Simulation summary

Within DFT (PBEsol), HfFeCo₃Ni₃ in P4mm, No. 99 is found to have a net magnetic moment μ of 0.97 μB per atom.
Within DFT (r2SCAN), C1b MnNiSb is found to have an atomic volume of 17.0 Å³/atom. When it is measured, the volume is 17.29 Å³/atom (diffraction).